DFT results

1. AgO6V2 in P-1, under an applied pressure of 8 GPa: DFT-HSE06 (remark: doubtful: the run may have ended in a false, metastable or unconverged electronic or spin state) net magnetic moment 0.01 μB per atom
2. MnNiGa in P63/mmc: DFT-HSE06 net magnetic moment 1.42 μB per atom
3. FeNi in Pmma, on the lattice of FePd: mBEEF net magnetic moment 1.91 μB per atom [expt.: unstrained Fe0.5Ni0.5 (alloy, Fm-3m): saturation moment per atom = 1.69 μB (experimental value quoted from Swartzendruber et al.)]
4. Pt3S5Se5V2 in P3m1: MS-B86bl net magnetic moment 0.15 μB per atom
5. MnGe2 in P4/mmm, spins alternating (001) planes: PBEsol+SOC net magnetic moment 0.00 μB per atom
6. AgCoCuNi in Pmm2: DFT-PBEsol net magnetic moment 0.52 μB per atom
7. Li4O4Ru in I4/m: DFT (LDA) net magnetic moment 0.31 μB per atom
8. Cs2I6U in P-3m1: WC net magnetic moment 0.22 μB per atom
9. FeRh6Ta in P4/mmm: DFT (LDA) net magnetic moment 0.44 μB per atom
10. Zr4Ir4FeCoNi2Al4 in I-42m: DFT (LDA) net magnetic moment 0.06 μB per atom
11. Mo2IrO6 in P-3m1: OFR2 (remark: not the ground state) net magnetic moment 0.43 μB per atom
12. Rh2SnU2 in P4/mbm: DFT-PBEsol net magnetic moment 0.45 μB per atom
13. F6IrNa2 in P-31m, under an applied pressure of 2.5 GPa: DFT-HSE06 net magnetic moment 0.11 μB per atom
14. AgCoCuW in F-43m: PBEsol+SOC (remark: doubtful) net magnetic moment 0.19 μB per atom
15. tetragonal MoO2, +0.75% biaxial strain parallel to (110): DFT-r2SCAN net magnetic moment 0.67 μB per atom
16. FeCoPt4Ni4 in P4mm: DFT-r2SCAN net magnetic moment 1.01 μB per atom
17. S2Se2VZr in P-6m2: rVV10 net magnetic moment 0.18 μB per atom
18. KO3Ru in P21/m: r2SCAN+SOC net magnetic moment 0.20 μB per atom
19. AsMnRu2 in P4/mmm, all spins aligned parallel: DFT-PBEsol net magnetic moment 0.93 μB per atom
20. Ba2CoLaO6 in Fm-3m: DFT-r2SCAN net magnetic moment 0.20 μB per atom
21. C2CrMo2 in R-3m: DFT-HSE06 net magnetic moment 0.41 μB per atom
22. wolframite-type MnMoO4 in P2/c, (001) plane strained biaxially by -2.25%, remaining dimensions unchanged: DFT-PBEsol net magnetic moment 0.82 μB per atom
23. Ni2In-type FeGeMn, [1-100] axis strained uniaxially by +1%: DFT-PBEsol net magnetic moment 0.90 μB per atom
24. Ni3PdPt4 in I4/mmm: DFT-r2SCAN (remark: doubtful) net magnetic moment 0.57 μB per atom
25. TaVZr2Se8 in P-1: HISS net magnetic moment 0.17 μB per atom
26. ClFeO3Sr2 in P4/nmm, at the lattice parameters of Ca2FeO3Cl: r2SCAN+D3(BJ) net magnetic moment 0.67 μB per atom
27. Cr2O6Te in P42/mnm, alternating spin-up and spin-down (100) planes: MS2 net magnetic moment 0.00 μB per atom
28. MnSb2Ti in P-3m1, spin spiral, turn angle 120°: DFT-PBEsol net magnetic moment 0.00 μB per atom
29. Fe5Ni4Pt4 in I4/m, under an applied pressure of 4 GPa: DFT-PBEsol net magnetic moment 1.34 μB per atom
30. CrPt3Se8 in C2/m: OFR2 net magnetic moment 0.23 μB per atom
31. Al2B2Fe2Pd in Cmmm, -1.6% biaxial strain parallel to (001): HISS net magnetic moment 0.58 μB per atom
32. MoO6Ta2 in P-31m: PBEsol+U net magnetic moment 0.41 μB per atom